| crystal | space group | case | theory | result | experiment |
|---|---|---|---|---|---|
| MgAgCsTe2 | I-4m2, No. 119 | +1.5% [100] uniaxial strain | PBEsol+D3(BJ)-ATM | computed E_g (direct) 1.756 eV | - |
| NbLi3O4 | I4/mmm, No. 139 | at 6 GPa | GW (G0W0 from PBEsol) | computed E_g (direct) 2.853 eV | - |
| Sn2CP4 | Aea2, No. 41 | - | HISS | computed E_g (direct) 1.311 eV | - |
| zircon-type HfSiO4 | - | -3% [110] uniaxial strain | TASK | computed E_g (direct) 7.124 eV | - |
| ZnCdBe2Se4 | Amm2, No. 38 | - | DFT (PBEsol) | computed E_g (direct) 1.764 eV | - |
| Pt2ZrS5Se | P3m1, No. 156 | - | TM | computed E_g (direct) 1.034 eV | - |
| BeZn4S4Te | R3m | -2.4% uniaxial strain along [11-20] | HISS | computed E_g (direct) 1.371 eV; E(ε) − E(0) 3.637 meV atom⁻¹; uniaxial stress (+ tensile, − compressive) -2.433 GPa | - |
| AlGa3AsSb2P | Pm, No. 6 | - | DFT (LDA) | computed E_g (direct) 0.336 eV | - |
| Rb6OTe2 | Fm-3m, No. 225 | with the lattice vectors of Cs6OTe2 | hybrid DFT (HSE06) | computed E_g (direct) 1.825 eV | - |
| MgCs2GeCl6 | Fm-3m, No. 225 | - | DFT (r2SCAN) | computed E_g (direct) 3.824 eV | - |
| B5N3PAs | Imm2, No. 44 | - | hybrid DFT (HSE06) | computed E_g (direct) 1.309 eV | - |
| InGeSbS | P3m1 | on the lattice of InGeAsS | CAM-B3LYP | computed E_g (direct) 3.540 eV | - |
| Al5In2P3Sb4 | R3m, No. 160 | - | r2SCAN50 | computed E_g (direct) 2.661 eV | - |
| Sn2CdPbSe4 | C2/m, No. 12 | -1.5% (010) biaxial strain | hybrid DFT (HSE06) | computed E_g (direct) 0.933 eV; E(ε) − E(0) 3.373 meV atom⁻¹; ⟨σ_∥⟩ (tension positive) -1.375 GPa | - |
| CH2ClF | P21, No. 4 | at 1 GPa | DFT (LDA) | computed E_g (direct) 6.041 eV | - |
| BiCa2K2As | P4mm, No. 99 | - | DD-r2SCANH | computed E_g (direct) 2.250 eV | - |
| Al2B3N5 | R3m, No. 160 | - | GW (G0W0 from PBEsol) | computed E_g (direct) 5.162 eV | - |
| ScAg2F5 | Immm, No. 71 | at 3 GPa | DFT (PBEsol) | computed E_g (direct) 1.477 eV | - |
| SnCaNaK | F-43m, No. 216 | - | B1WC | computed E_g (direct) 1.780 eV | - |
| NaBr3 | P-1, No. 2 | - | hybrid DFT (HSE06) | computed E_g (direct) 3.033 eV | - |
| Na2Li2BaP2 | R-3m | - | DD-RSH-CAM+SOC | computed E_g (direct) 1.992 eV | - |
| fluorite CaF2 | - | - | HSEsol | computed E_g (direct) 9.574 eV | smallest direct gap 12.1 eV (far-UV reflectance) |
| kesterite SnZnAg2Te4 | - | +1.5% (001) biaxial strain | evGW0@r2SCAN | computed E_g (direct) 0.787 eV | - |
| ZnPbRb2F6 | Fm-3m, No. 225 | - | DD-r2SCANH | computed E_g (direct) 8.557 eV | - |